When CuAu3Re [C2/c] is calculated with GGA-PBEsol, the average volume per atom is 15.5 A^3/atom. When Ga2Pt4TaSc [P-6m2] is calculated with HISS, the average volume per atom is 16.4 A^3/atom. When Cd3Zr [Pm-3m] is calculated with MACE-MPA-0 (machine-learned potential), the average volume per atom is 21.6 A^3/atom. Measurements on Cd3Zr (P4/mmm) find a volume of 20.99 Å³/atom (diffraction). We ran HSE on BiIn3Pd2 [Fmm2] and found that its average volume per atom is 21.3 A^3/atom. When Sc4InN5 [I4/m] ((001) biaxial strain, ε = +1.5%) is calculated with PET-OMat-S (machine-learned potential), the average volume per atom is 12.1 A^3/atom. When FePTe4 [C2/m] is calculated with r2SCAN+rVV10, the average volume per atom is 24.8 A^3/atom. We ran HSE on RuTa7 [I4/mmm] and found that its average volume per atom is 17.3 A^3/atom. We ran HSE06+D3(BJ) on alpha-tetrathiafulvalene (C6H4S4) [P2_1/c] ((001) biaxial strain, ε = +1.5%) and found that its average volume per atom is 13.7 A^3/atom. Measurements on unstrained C6H4S4 (P21/c) find a volume of 14.38 Å³/atom (290 K, diffraction). We ran HSE on Rb2CsAsO4 [I-42m] and found that its average volume per atom is 22.4 A^3/atom. When RhNi4La2B4 [Fmmm] is calculated with GGA-PBEsol, the average volume per atom is 12.5 A^3/atom. When Pd8Ni3Pt [P1] (-1.6% uniaxial strain along [100]) is calculated with PET-OMat-S (machine-learned potential), the average volume per atom is 14.3 A^3/atom. We ran r2SCAN+rVV10 on Al7Ni3Pt2Co2 [P4/mmm] and found that its average volume per atom is 12.3 A^3/atom. When MoP2 [Pa-3] is calculated with r²SCAN, the average volume per atom is 18.2 A^3/atom. When arsenic [P4_2/mnm] is calculated with r2SCAN+D3(BJ), the average volume per atom is 22.5 A^3/atom. As measured, As (R-3m) has a volume of 21.33 Å³/atom (78 K, diffraction). When AlHf7N2 [Fm-3m] is calculated with r²SCAN, the average volume per atom is 17.6 A^3/atom. We ran PET-MAD-S 1.6 (machine-learned potential) on PdSrBr6 [R-3m] and found that its average volume per atom is 33.1 A^3/atom. We ran GGA-PBEsol on SnCuPAs [I2_12_12_1] and found that its average volume per atom is 22.0 A^3/atom. When Pt2YB2 [Fddd] is calculated with MACE-MPA-0 (machine-learned potential) (remark: doubtful: it relaxed to a cell whose proportions differ from the given one's by over 8%), the average volume per atom is 15.5 A^3/atom. We ran rMS-RPBEl on FeRuP4 [P2/m] and found that its average volume per atom is 13.5 A^3/atom. When La2Cs2TeSe3 [P3m1] is calculated with GGA-PBEsol, the average volume per atom is 36.4 A^3/atom. We ran r²SCAN on Cr8NbTaHf2 [P-4m2] and found that its average volume per atom is 14.1 A^3/atom. We ran HSE on UGeTe [I4/mmm] and found that its average volume per atom is 25.0 A^3/atom. Experiment gives it a volume of 24.73 Å³/atom (diffraction). We ran r²SCAN on Cu2La2O5 [Pbam] ((100) biaxial strain, ε = +0.8%) and found that its average volume per atom is 12.4 A^3/atom. Experimentally, unstrained Cu2La2O5 (Pbam) has a volume of 12.52 Å³/atom (296 K, diffraction). When AuCu3-type Pt3Y is calculated with rev-vdW-DF2, the average volume per atom is 17.3 A^3/atom. When Pt3Y (Pm-3m) is measured, the volume is 16.93 Å³/atom (diffraction).